Computed values

Compound; Symmetry; Functional; Mean atomic volume [Å^3/atom]; measured
Sm2Ti2O5S2; I4/mmm; BEEF-vdW; 16; volume = 15.22 Å³/atom (diffraction)
akimotoite (MgSiO3); R-3; SCAN; 9; volume = 8.75 Å³/atom (diffraction)
α-O6SrTa2; -; PBEsol; 13; volume = 13.12 Å³/atom (diffraction)
fluorite-type Cl2Sr; -; PBE0; 29; volume = 28.23 Å³/atom (diffraction)
corundum-type Mg4Ta2O9; P-3c1; PBE; 11; volume = 10.82 Å³/atom (diffraction)
BiIO4; Pca21, orthorhombic; HSE06+D3; 14; volume = 14.96 Å³/atom (296 K, diffraction)
KOH; P21/c; r²SCAN+D4; 13; volume = 14.04 Å³/atom (diffraction)
CdCsGdSe3; Cmcm, orthorhombic; vdW-DF-cx; 31; volume = 31.48 Å³/atom (153 K, diffraction)
Cu2O5S2Sc2Sr3; I4/mmm, tetragonal; PBEsol; 15; volume = 15.42 Å³/atom (diffraction)
As2BaMn2; I4/mmm, tetragonal; PBE; 22; -
diamond-cubic Ge; Fd-3m, cubic; PBE+D3; 23; volume = 22.64 Å³/atom (298 K, diffraction)
hcp Os; -; revPBE; 14; volume = 13.98 Å³/atom (diffraction)
FeKO2; Pbca, orthorhombic; r²SCAN; 15; volume = 15.55 Å³/atom (diffraction)
Ru3Sn7; Im-3m; r²SCANh; 20; volume = 20.46 Å³/atom (293 K, diffraction)
C11b CuHf2; -; PBE; 19; volume = 18.64 Å³/atom (diffraction)
delafossite CuLaO2; -; r²SCAN; 18; volume = 18.10 Å³/atom (diffraction)
D022 Al3Nb; I4/mmm, tetragonal; MS2; 16; -
Cs2AgBiBr6; Fm-3m; HSEsol; 35; -
rock-salt HfN; Fm-3m; HSEsol; 11; volume = 11.53 Å³/atom (diffraction)
NbMn2; P63/mmc; PBE; 13; -
fcc Cs; -; r²SCAN; 124; Cs (Im-3m): volume = 111.66 Å³/atom (78 K, diffraction)
CsTi3Bi5; P6/mmm; r²SCANh; 31; -
Ca2CuO3; Immm; r²SCAN, at 300 K with vibrations; 13; volume = 12.56 Å³/atom (diffraction)
CuP2; P21/c, monoclinic; PBEsol; 16; volume = 16.14 Å³/atom (diffraction)